DFT results

With r²SCAN, we obtain for the hafnium molybdenum nitride HfMoN (space group P4/nmm) an a-axis lattice constant of 3.180 Å, a c of 7.799 Å, a D_calc of 12.15 g/cc and an average nearest-neighbor distance of 2.229 Å. With GGA-PBEsol, we obtain for K3F2Br (space group Immm) (+3% strain applied along the [100] axis) a volume per atom of 25.2 Å3/atom. Calculations on intermetallic WMnNiAl (space group F-43m) (+1.5% shear, axes [001] and [110]) with r²SCAN (remark: without LO-TO splitting) yield a highest phonon wavenumber at q = 0 (without LO–TO splitting) of 343 1/cm. With r²SCAN, we obtain for ordered Cd0.6Zn0.4Se0.2Te0.8 (space group I-4m2) a volume per atom of 31.1 Å3/atom. With HSE06, we obtain for TiCr2SiC4 (space group P3m1) an electronic DOS in a window of about ±0.2 eV centered on the Fermi energy of 0.140 states/eV per atom, a modulus of rigidity (Hill average) of 78.66 GPa, a Young's modulus (Voigt–Reuss–Hill average) of 210.5 GPa, a C11 of 356.7 GPa, a C12 of 200.0 GPa and a C13 of 137.3 GPa. Calculations on ordered Mg0.8Zn0.2Se (space group I-4m2) with r²SCAN yield a volume per atom of 25.5 Å3/atom. With MACE-MPA-0 (machine-learned potential), we obtain for Ba2ZrGeO6 (space group P4/mmm) a volume per atom of 14.1 Å3/atom. Calculations on Rb2Mg2PBi (space group P4mm) with PET-MAD-S 1.6 (machine-learned potential) (remark: without LO-TO splitting) yield a highest phonon wavenumber at q = 0 (without LO–TO splitting) of 290 1/cm. With GGA-PBEsol, we obtain for ordered CsK0.5Rb0.5PtC2 (space group Cm) (biaxial ε∥ = -1%, (010) plane) a softest optical mode frequency at q = 0 (negative if unstable) of 25.13 1/cm. Calculations on the magnesium copper phosphide MgCu4P2 (space group P42/mnm) (biaxial ε∥ = -2.4%, (001) plane) with r²SCAN yield an out-of-plane strain ε⊥ for the (001) orientation of 2.321 %. With SevenNet-0 (machine-learned potential), we obtain for Sc2ZnTiO6 (space group R-3) a softest optical mode frequency at q = 0 (negative if unstable) of 115.5 1/cm. With PET-OMAD-S (machine-learned potential), we obtain for intermetallic AgIn5 (space group P4/mmm) a modulus of rigidity (Hill average) of 6.21 GPa, a Young's modulus (Voigt–Reuss–Hill average) of 17.83 GPa, a C11 of 57.71 GPa, a C12 of 36.80 GPa, a C13 of 42.34 GPa and a C33 of 54.13 GPa. With SCAN+rVV10, we obtain for AgAl3As2Te2 (space group P-4m2) (remark: doubtful) a hole effective mass mh* harmonically averaged over directions of 0.610 mₑ. Calculations on MgGePAs (space group I212121) with r²SCAN yield a ΔEf of -0.38 eV/atom. Calculations on ordered Al0.5Ga0.5N (space group P4/mmm) with PET-OMAD-S (machine-learned potential) yield a lattice thermal conductivity (κxx + κyy + κzz)/3 at room temperature of 22.81 W/m·K, a lattice thermal conductivity κ⊥ (normal to c) at room temperature of 25.02 W/m·K, a κph ∥ c at room temperature of 18.41 W/m·K and a mean κ_lat of the monoisotopic crystal at room temperature of 22.98 W/m·K. Experimentally, LaFeO3 (Pnma) has a formation enthalpy of -1351 kJ/mol (compiled experimental thermochemistry). With HSE06, we obtain for rhombohedral LaFeO3 (space group R-3c) (remark: doubtful: it includes the strain energy of another functional's geometry) a ΔEf of -2.72 eV/atom. Calculations on ZnCdHg3STe4 (space group Cm) with LDA yield a ΔEf of -0.19 eV/atom. Calculations on intermetallic Pt2Cu5Ni (space group I4/mmm) (biaxial ε∥ = -1%, (100) plane) with HSE06 yield a strain energy of 1.949 meV atom⁻¹ and a mean in-plane normal stress in the tension-positive convention of -2.728 GPa. Calculations on Nb3Al5 (space group Cmmm) with r²SCAN yield a Debye temperature derived from elastic moduli of 503.0 K. With r²SCAN, we obtain for ScAgSSe (space group R3m) an electron band mass of 0.72 mₑ. With SevenNet-l3i5 (machine-learned potential), we obtain for intermetallic MgScCu2 (space group Fm-3m) (biaxial ε∥ = +1%, (111) plane) (remark: without LO-TO splitting) a highest phonon wavenumber at q = 0 (without LO–TO splitting) of 250 1/cm. With LDA, we obtain for B20 PtAl (+3.6% strain along the [111] axis, no transverse cell relaxation) an electronic DOS in a window of about ±0.2 eV centered on the Fermi energy of 0.224 states/eV per atom. In experiments on Al2O3 (phase not stated), the electronic permittivity is 3.1 (from n squared) and the refractive index is 1.76 (at 500 nm, bulk). Calculations on theta-Al2O3 with GGA-PBEsol yield a softest optical mode frequency at q = 0 (negative if unstable) of 186.1 1/cm, an ε∞ (isotropic average) of 3.204 and a n∞ (orientational average) of 1.790. Calculations on intermetallic HfAgCu (space group I4mm) with WC yield an electronic DOS in a window of about ±0.2 eV centered on the Fermi energy of 0.580 states/eV per atom and an average vF of 2.760 10⁵ m/s.